1. AgGaSe2 (space group #72): HSE06 (remark: doubtful: it relaxed to a cell whose proportions differ from the given one's by over 8%) volume 26.3 Å³ per atom [lab value: AgGaSe2 (I-42d): volume 24.42 Å³/atom (diffraction)]
2. HfZr2Co9 (space group #166), -2% biaxial strain in the (0001) plane: MACE-MPA-0 (machine-learned potential) volume 13.0 Å³ per atom
3. C2HgN2S2 (space group #12): rev-vdW-DF2 volume 19.5 Å³ per atom [lab value: volume 20.12 Å³/atom (diffraction)]
4. ZnSbP (space group #156): rVV10 volume 21.5 Å³ per atom